First-principles data

InGaS2 (space group P-6m2, hexagonal) / r2SCAN+D3(BJ) / V/N: 23.9 A^3/atom
Co3Al4 (space group C2/m, monoclinic) / MEAM (force field) (remark: doubtful: it relaxed to a cell whose proportions differ from the given one's by over 8%) / V/N: 13.9 A^3/atom
La4BiSb (space group Cmcm, orthorhombic) / DFT (PBEsol) (remark: doubtful: it includes the strain energy of another functional's geometry) / formation energy from the elements: -0.84 eV atom⁻¹
δ-Ni2Al3 (space group P-3m1) / DFT (PBE) / D_calc: 4.744 g/cm³ / avg. NN distance r_NN: 2.444 angstrom / unit cell dimension a: 4.042 angstrom / c: 4.906 angstrom / d_avg (Al site to first-shell neighbours): 2.630 angstrom; vs observed: density 4.787 g/cm³ (X-ray), a = 4.04 Å (δ, hP5)
PtCoGeSi (space group Pm, monoclinic), +3% (100) biaxial strain / DFT (PBEsol) / unit cell dimension a: 5.208 angstrom / unit-cell edge length b: 3.533 angstrom / c: 6.190 angstrom / D_calc: 10.35 g/cm³ / avg. NN distance r_NN: 2.350 angstrom / smallest first-neighbour distance of silicon: 2.289 angstrom
AuGaSSe, nanosheet / DFT (PBE) / density of states N(E) averaged over approximately E_F ± 0.2 eV: 0.570 states/eV per atom
TiTaGe2 (space group Pmm2) / r2SCAN meta-GGA (remark: doubtful: it includes the strain energy of another functional's geometry) / formation energy from the elements: -0.29 eV atom⁻¹
alpha-cristobalite germanium oxide / DFT (PBE) / D_calc: 3.662 g/cm³ / avg. NN distance r_NN: 1.765 angstrom / unit cell dimension a: 5.096 angstrom / c: 7.307 angstrom / average distance from the Ge site to its 4 nearest neighbors: 1.767 angstrom; vs observed: a = 4.99, c = 7.06 Å (α-cristobalite type); GeO2 (phase not stated): density 4.228 g/cm³ (given as specific gravity)
cubic SrTiO3 (space group Pm-3m) / GW (G₀W₀@PBE) / calculated direct band gap: 3.579 eV; vs observed: smallest direct gap 3.75 eV (cubic perovskite, Γ-Γ)
L12 Ni3Fe (space group Pm-3m, cubic), +1% (001) biaxial strain / DFT (PBE) / magnetization M: 1.22 μB per atom; vs observed: unstrained Ni3Fe (Pm-3m): saturation moment per atom 1.183 μB (magnetic induction)
LiRuIn2 (space group Fm-3m, cubic) / DFT (PBEsol) / D_calc: 8.475 g/cm³ / avg. NN distance r_NN: 2.780 angstrom / unit cell dimension a: 6.420 angstrom / average distance from the In site to its 8 nearest neighbors: 2.780 angstrom; vs observed: a = 6.439 Å (diffraction)
HfSeTe (space group P3m1), +1.5% uniaxial strain along [1-100] / PBE+D3(BJ) / density of states N(E) averaged over approximately E_F ± 0.2 eV: 0.200 states/eV per atom / mean Fermi velocity ⟨v_F⟩: 3.949 10⁵ m/s / energy relative to the unstrained structure: 1.364 meV/atom / uniaxial stress (tension positive): 1.200 GPa